Simulation summary

At the DFT (r2SCAN) level, α-GaLiO2 (R-3m, rhombohedral) ([11-20] axis strained by +2.4%, remaining dimensions unchanged) shows an electron effective mass m* of 0.41 m_e.
At the DFT-PBEsol level, YHF2 (P4/mmm, tetragonal) shows a formation enthalpy of -2.8 eV atom⁻¹.
According to SevenNet-l3i5 (machine-learned potential), Cd3Mg3S5Se (P3m1, trigonal) (remark: without LO-TO splitting) has a highest Γ-point phonon frequency of 350 cm⁻¹.
At the CHGNet 0.3.0 (machine-learned potential) level, CrMoSi2 (P2_1, monoclinic) (+1.6% (100) biaxial strain, out-of-plane dimension fixed) shows a strain energy per atom of 6.361 meV atom⁻¹ and an avg. in-plane stress (+ = tension) of 4.480 GPa.
According to GW (G₀W₀@PBEsol), cubic perovskite TiBaO3 has a calculated smallest valence-to-conduction band gap at the same k-point of 3.252 eV. Measurements on it find a band gap of 3.41 eV (thermal gap from high-temperature equilibrium conductivity (above 600 C), conductivity minimum vs PO2).
According to DFT-PBEsol, beta-AlLiH4 (uniaxial strain ε = -1% along [001]) has an electron effective mass m* of 0.49 m_e.
At the DFT (LDA) level, InBr (Cmcm) (-2% uniaxial strain along [100]) (remark: without LO-TO splitting) shows a highest Γ-point phonon frequency of 108 cm⁻¹.
According to DFT (LDA), wurtzite ZnTe has a wavenumber of the lowest-lying optical phonon at the Brillouin zone centre (negative if imaginary) of 36.23 cm⁻¹.
According to DFT-PBE, ordered Ga0.5Al0.5As (P3m1, trigonal) has a G_Hill of 39.26 GPa, a Hill-averaged Young's modulus of 97.84 GPa, an elastic stiffness coefficient c11 of 122.2 GPa, an elastic stiffness coefficient c12 of 41.46 GPa and an elastic stiffness coefficient c13 of 27.59 GPa.
At the DFT (LDA) level, monoclinic Ga2S3 (remark: doubtful) shows a calculated VBM–CBM gap of 1.4 eV. As measured, it has an optical gap of 3.44 eV (α, monoclinic).
At the DFT-PBEsol level, HfSi4C5 (P3m1, trigonal) (remark: doubtful: it includes the strain energy of another functional's geometry) shows a formation enthalpy of -0.1 eV atom⁻¹.
At the DFT-PBEsol level, ThSb2 (P4/nmm, tetragonal) shows an average DOS within approximately ±0.2 eV of the Fermi level of 0.391 states/eV per atom, a G_Hill of 32.16 GPa, a Hill-averaged Young's modulus of 85.21 GPa, an elastic stiffness coefficient c11 of 127.2 GPa, an elastic stiffness coefficient c12 of 77.15 GPa and an elastic stiffness coefficient c13 of 55.05 GPa.
According to DFT (r2SCAN), VSn3S8 (P2/m) (-2.4% uniaxial strain along [010]) has an average DOS within approximately ±0.4 eV of the Fermi level of 0.253 states/eV per atom, a spin polarisation in the vicinity of the Fermi level of 65.20 % and a largest atomic spin magnetic moment of 1.113 μB.
According to DFT-PBEsol, Sn2CGe (Pm) (at 12 GPa) has a cell parameter a of 5.891 angstrom, a lattice parameter b of 2.756 angstrom, a c-axis length of 8.374 angstrom, a mass per unit volume of 7.976 g/cc, a mean nearest-neighbor separation of 2.163 angstrom and a shortest Ge nearest-neighbour distance of 2.052 angstrom.
According to MACE-MPA-0 (machine-learned potential), α-Li3N (under biaxial strain of -1% in the (0001) plane) has a strain energy per atom of 1.211 meV atom⁻¹ and an avg. in-plane stress (+ = tension) of -1.828 GPa.
At the DFT (r2SCAN) level, ordered Hf0.5Zr1.5NbN3 (P3m1, trigonal) shows a formation enthalpy of -1.7 eV atom⁻¹.
According to vdW-DF-C09, 2H-SnS2 (P-3m1) has a cell volume per atom of 22 Å³/atom.
At the DFT (LDA) level, Ni2CoMn (Pmmm, orthorhombic) shows an average DOS within approximately ±0.4 eV of the Fermi level of 1.416 states/eV per atom and a largest atomic spin magnetic moment of 2.733 μB.
At the DFT-PBE level, NiHfGe (F-43m, cubic) (+2% (001) biaxial strain, out-of-plane dimension fixed) (remark: without LO-TO splitting) shows a highest Γ-point phonon frequency of 224 cm⁻¹.
According to DFT-PBE, Pt2Co3Fe5 (P4/mmm, tetragonal) has an average DOS within approximately ±0.2 eV of the Fermi level of 0.742 states/eV per atom, a spin polarisation in the vicinity of the Fermi level of -47.82 % and a largest atomic spin magnetic moment of 2.715 μB.
At the DFT-PBEsol level, ordered Cs0.5K0.5Cl (R-3m, rhombohedral) (under biaxial strain of -0.5% in the (0001) plane) shows a wavenumber of the lowest-lying optical phonon at the Brillouin zone centre (negative if imaginary) of 69.22 cm⁻¹, an average high-frequency dielectric constant of 2.479, a long-wavelength refractive index n_∞ averaged over polarisation directions of 1.574 and a birefringence n_∥ − n_⊥ relative to the optic axis of 0.006.
At the DFT-PBE level, spinel FeCr2S4 (Fd-3m) (-0.5% biaxial strain in the (001) plane) (remark: not the ground state) shows a cell volume per atom of 18 Å³/atom. Experiment gives unstrained FeCr2S4 (Fd-3m) a volume of 17.85 Å³/atom (diffraction).
According to DFT-PBE, rhombohedral FeBiO3 (R3c, rhombohedral) (under an applied pressure of 7.5 GPa) has a magnetic moment of 0.0 μ_B/atom. Experiment gives FeBiO3 (perovskite) a saturation moment per atom of 0.01 μB (in a saturating field, 5 K, weak ferromagnetism of canted antiferromagnet, epitaxial film, SQUID magnetometry).
According to DFT-PBEsol, ordered Ga0.5Al0.5P (Pmc2_1, orthorhombic) (uniaxial strain ε = +1.2% along [001]) has a cell parameter a of 3.841 angstrom, a lattice parameter b of 6.645 angstrom, a c-axis length of 6.408 angstrom, a mass per unit volume of 3.221 g/cc, a mean nearest-neighbor separation of 2.361 angstrom and a shortest P nearest-neighbour distance of 2.358 angstrom.